PET-OMat-S (machine-learned potential) run on Pd₃RhFe₄ (P4/mmm) finished: atomic volume = 13.7 Å^3/atom
rVV10 run on C₄H₅N₃O₂ (P1), at 4 GPa finished: atomic volume = 8.0 Å^3/atom [measured: C4H5N3O2 (P1) at ambient pressure: volume 9.69 Å³/atom (105 K, diffraction)]